DFT (PBEsol) predicts that SrPbZrHfO6 (I-4) has a mass density of 8.034 g/cm3, a mean nearest-neighbour distance of 2.177 Å, a cell parameter a of 5.734 Å, a lattice parameter c of 8.305 Å, a Sr–neighbour distance averaged over the 8 closest atoms of 2.723 Å and a Pb–neighbour distance averaged over the 8 closest atoms of 2.749 Å.

rSCAN predicts that an In_Al center in WAl12 (Im-3) (1 in 24) has a density of states within about 0.4 eV of the Fermi energy of 0.309 states/eV per atom.

B3LYP predicts that a neutral Vac_C center (site 3 of 3) in SnSi5C6 (P31m) (36-atom cell) has a computed energy of the lowest unoccupied state relative to the highest occupied state of 0.000 eV.

DFT (PBEsol) gives the (110) surface of Ta2NbIr (Fm-3m) (9.0 Å film) a computed band-gap energy of 0.00 eV.

HSE06+D3(BJ) predicts that a two-dimensional crystal of 4H-tin disulfide (P63mc) (2 layers) has a computed Eg (direct) of 2.512 eV. Experiment gives bulk SnS2 (CdI2 type, P-3m1) a smallest direct gap of 2.88 eV (single crystal, forbidden direct transitions, optical absorption).

DFT (PBEsol) predicts that NiAu (001) (C2/m) (4.3 Å film) has a surface formation energy of 1.59 J/m2.

DFT-LDA predicts that ordered CdS0.5Se0.5 (P4/mmm) (remark: doubtful) has a density of states within about 0.4 eV of the Fermi energy of 0.149 states/eV per atom.

DFT (PBEsol) gives IrPdGe (P4/nmm) a density of states within about 0.2 eV of the Fermi energy of 0.690 states/eV per atom.

DFT (PBEsol) gives Fe4Co (001) (C2/m) (10.3 Å film) (remark: doubtful) an electron work function of 4.77 eV.

DFT (PBE) gives Na3Ag2Cl5 (11-20) (R-3m) (4.0 Å film) an E_vac − E_VBM of 6.20 eV.

DFT (PBE) gives HfSn3O8 (010) (Cmmm) (3.4 Å film) a mean nearest-neighbour distance of 2.049 Å, a film thickness (nucleus to nucleus) of 2.610 Å and a shortest interatomic distance d_min of 2.008 Å.

DFT (PBE) gives LaSO (110) (Cmce) (5.4 Å film) a mean nearest-neighbour distance of 2.166 Å, a film thickness (nucleus to nucleus) of 4.538 Å and a shortest interatomic distance d_min of 2.124 Å.

rev-vdW-DF2 gives a two-dimensional crystal of bismuth sulfide (R-3m) (1 layer) an energy of cleavage of 0.30 J/m2.

DFT (PBE) gives 3R delafossite CuYO2 (11-20) (5.3 Å film) an E_vac − E_VBM of 3.64 eV.

PET-OMat-S+D3(BJ) (machine-learned potential) gives a two-dimensional crystal of 3R-molybdenum disulfide (2 layers) an energy of cleavage of 0.49 J/m2.

DFT-LDA predicts that Si substituting for As (site 3 of 3) in a sheet of Ge2AsP (16.7% Si) has a M_tot per cell of 1 μB and a largest local spin magnetic moment μ_spin of 0.174 μB.

DFT-LDA gives a neutral Ca interstitial in CaBe2As2 (P-3m1) (45-atom cell, from the pure elements) (remark: doubtful: it includes the strain energy of another functional's geometry) an E_f of 0.90 eV.

PET-MAD-S 1.6+D3(BJ) (machine-learned potential) gives γ-copper(I) iodide (F-43m) an E_f of -0.33 eV per atom. As measured, it has a formation enthalpy of -67.8 kJ/mol (marshite, 298 K).

DFT (PBEsol) gives the (100) surface of InGaTe5 (I-4) (4.0 Å film) an electron affinity χ of 4.86 eV.

PBE+D3(BJ) predicts that a vanadium-for-tungsten substitution (site 2 of 4) in ordered WS1.25Se0.75 (P3m1) (1 in 12) (remark: doubtful) has a M_tot per cell of 0.161 μB and a largest local spin magnetic moment μ_spin of 0.053 μB.

DFT (PBEsol) gives a N_C center in Si5C (I-4m2) (1 in 5) a cell parameter a of 3.587 Å, a lattice parameter c of 15.23 Å, an avg. dopant–NN distance (4 neighbors) of 2.051 Å and a ΔV_atom/V_atom of -0.180 %.

r2SCANh gives Li2MgMn3O8 (R-3m) a computed maximum gap around the Fermi energy of 3.158 eV, a computed energy of the lowest unoccupied state relative to the highest occupied state of 3.158 eV and a largest local spin magnetic moment μ_spin of 2.646 μB. Measurements on Li2MgMn3O8 (cation-ordered cubic spinel, P4332) find an ordered moment of 3 μB (powder, for Mn, 1.8 K, SQUID magnetisation isotherm up to 7 T).

DFT (PBE) gives the (100) surface of orthorhombic NiGe (Pnma) (5.4 Å film) an electron work function of 4.46 eV.

DFT (PBEsol) predicts that V2CrFe (P4/mmm) has a cell parameter a of 2.857 Å, a lattice parameter c of 5.722 Å, a mass density of 7.458 g/cm3, a mean nearest-neighbour distance of 2.470 Å and a shortest interatomic distance d_min of 2.466 Å.

DFT (PBE) gives Ti2AlSi3 (010) (Amm2) (3.6 Å film) a density of states within about 0.2 eV of the Fermi energy of 0.948 states/eV per atom.

HSEsol predicts that a sheet of NaBiAsBr (R3m) (1 layer) has a computed Eg (direct) of 0.895 eV.

DFT (PBEsol) predicts that Cu2TlSe2 (101) (I4/mmm) (3.7 Å film) has a computed band-gap energy of 0.00 eV.

HSE06 hybrid DFT predicts that the (010) surface of GeSc2SeTe3 (Imm2) (8.7 Å film) has a computed band-gap energy of 0.87 eV.

DFT (PBE) gives ordered AgAl0.5In0.5 (Pmm2) a mass density of 7.691 g/cm3, a mean nearest-neighbour distance of 2.859 Å, an Al–neighbour distance averaged over the 12 closest atoms of 2.991 Å and an In–neighbour distance averaged over the 12 closest atoms of 3.057 Å.

PET-OMAD-S (machine-learned potential) predicts that ordered Al0.5Ga0.5P0.25Sb0.75 (Amm2) has a GH of 28.65 GPa, a Hill-averaged Young's modulus of 73.39 GPa, a highest zone-center phonon frequency of the computed cell of 347.5 cm^-1, an excess enthalpy over a mechanical mixture of Amm2 Ga4PSb3 and Amm2 Al4PSb3 of 5.690 meV atom⁻¹, a ν (Hill average) of 0.281 and a Vickers hardness predicted by an empirical model of 4.327 GPa.

r2SCAN meta-GGA predicts that aluminum (110) (7.1 Å film) has an electron work function of 4.01 eV. Experimentally, the (110) surface of Al (Fm-3m) has a work function of 4.3 eV (fcc, (110) face, ultraviolet photoemission).

HSE06@PBE gives wurtzite cadmium sulfide (10-10) (10.9 Å film) a computed band-gap energy of 2.27 eV. Experiment gives bulk CdS (P63mc) a band gap of 2.5 eV (298 K).